Calculated properties

With PBEsol, we obtain for Ni₂Cu₂Sn₃ (space group Amm2, No. 38) a D(E) averaged from about 0.2 eV below to about 0.2 eV above EF of 0.473 states/eV per atom, a shear modulus (VRH average) of 36.01 GPa, a Hill-averaged Young's modulus of 96.59 GPa, a Poisson's ratio νH in the Hill approximation of 0.341, a longitudinal acoustic velocity (polycrystalline average) of 4.165 km/s and a S-wave velocity of the polycrystalline material of 2.045 km/s.
Calculations on C₁₀H₂₀MgO₁₂ (space group P-1, No. 2) (under an applied pressure of 1 GPa) with LDA yield an electron effective mass of 1.96 m₀.
With HSE12, we obtain for CoIn₂Ni₂ (space group I4mm, No. 107) a D(E) averaged from about 0.2 eV below to about 0.2 eV above EF of 0.215 states/eV per atom, a near-EF spin polarization of 2.82 % and a highest spin moment of any atom of 1.819 μB.
Calculations on Al₃PAs₂ (space group P-3m1, No. 164) with PET-OMAD-S (machine-learned potential) yield a shear modulus (VRH average) of 40.06 GPa, a Hill-averaged Young's modulus of 105.3 GPa, a C11 of 142.0 GPa, a C12 of 61.67 GPa, a C13 of 76.71 GPa and a C33 of 136.2 GPa.
With r2SCAN, we obtain for BeCu₄S₅ (space group R3m, No. 160) ((11-20)-plane biaxial strain: +1%) a lattice strain perpendicular to the (11-20) planes of -1.042 %.
Calculations on Ti2SnSe6 (space group P-31m) (+3.6% shear strain between [11-20] and [1-100]) with r2SCAN+D3(BJ) yield a D(E) averaged from about 0.2 eV below to about 0.2 eV above EF of 0.213 states/eV per atom, a ΔE vs. the undeformed cell of 3.166 meV per atom and a shear component of the stress tensor of 1.207 GPa.
Calculations on barium zincate (space group P3₁21, No. 152) (under uniaxial strain of +2% in the [0001] direction) with WC yield a hole conductivity effective mass (directional harmonic mean) of 2.192 m₀.
With vdW-DF-cx, we obtain for Ti₂Co₃Ag₂ (space group R3m, No. 160) a D(E) averaged from about 0.2 eV below to about 0.2 eV above EF of 1.207 states/eV per atom, a near-EF spin polarization of -25.45 % and a highest spin moment of any atom of 1.813 μB.
Calculations on Ni₃Ag (space group Pm-3m, No. 221) with LDA yield a net spin moment of 0.36 μ_B/atom.
Calculations on HfZrCo2Au2Zn2 (space group P-4m2) with PBEsol yield a net spin moment of 0.20 μ_B/atom.
With rev-vdW-DF2, we obtain for TaWS2Te2 (space group P3m1) (-2.4% biaxial strain in the (0001) plane) (remark: doubtful: the average over energy may be far from the value at the Fermi level itself, and can even change the other way) a D(E) averaged from about 0.4 eV below to about 0.4 eV above EF of 0.525 states/eV per atom.
With PET-MAD-S 1.6 (machine-learned potential), we obtain for Mg₃HgZn₂S₆ (space group P1, No. 1) (ordered P1 structure with 50% unlike-atom pairs) a shear modulus (VRH average) of 22.38 GPa, a Hill-averaged Young's modulus of 60.01 GPa, a frequency of the highest optical mode at Γ in the computed cell of 373.5 cm-1, an E − E(Cm order, 33% unlike pairs) of -0.086 meV per atom, a Poisson's ratio νH in the Hill approximation of 0.341 and a longitudinal acoustic velocity (polycrystalline average) of 4.985 km/s.
With HISS, we obtain for IrMn (space group P4/mmm, No. 123) ((001)-plane biaxial strain: +0.5%) a net spin moment of 0.00 μ_B/atom.
With PET-OMAD-S (machine-learned potential), we obtain for Al₂GaP₂As (space group I4mm, No. 107) ((110)-plane biaxial strain: +1.5%) a ΔE vs. the undeformed cell of 4.803 meV per atom and an average in-plane normal stress (+ tensile, − compressive) of 2.958 GPa.
Calculations on KScIn2Br6 (space group R3) (at 1.5 GPa) with GW (G₀W₀@PBEsol) yield a calculated Eg^dir of 4.554 eV.
With r2SCAN, we obtain for Sr3Al3Ge2TaO14 (space group P321) (remark: doubtful) a hole conductivity effective mass (directional harmonic mean) of 3.060 m₀.
With r2SCAN+SOC, we obtain for Zr₂GaB (space group R-3m, No. 166) ((11-20)-plane biaxial strain: -1%) a D(E) averaged from about 0.2 eV below to about 0.2 eV above EF of 0.416 states/eV per atom, a mean magnitude of the group velocity on the Fermi surface of 5.219 10⁵ m/s, a ΔE vs. the undeformed cell of 2.507 meV per atom and an average in-plane normal stress (+ tensile, − compressive) of -2.238 GPa.
With PBEsol, we obtain for MoPt₂Co (space group Cmcm, No. 63) a net spin moment of 0.18 μ_B/atom.
Calculations on TiAu₃ (space group Pm-3m, No. 221) with BLYP yield a net spin moment of 0.00 μ_B/atom.
Calculations on Sr₃Sb₂P (space group P-62m, No. 189) with GAM yield a ΔHf of -0.58 eV per atom.
With HSE06+D3, we obtain for C18H4Cl4N4S4 (space group P-1) a mean atomic volume of 14.2 Å³/atom. Experiment gives C18H4Cl4N4S4 (P-1) a volume of 13.47 Å³/atom (93 K, diffraction).
With HISS, we obtain for Nb₄Mo₂Si₃Ge (space group Imma, No. 74) (remark: doubtful: it includes the strain energy of another functional's geometry) an energy relative to the Amm2 ordering of 2.291 meV per atom.
Calculations on V5RuGe2 (space group P-4m2) (-2.4% uniaxial strain along [100], other dimensions held) with HSE06 yield a calculated electronic band gap of 0.00 eV.
With MN15, we obtain for W₃Se₄Te₂ (space group P3m1, No. 156) (under an applied pressure of 3 GPa) a calculated Eg^dir of 2.539 eV.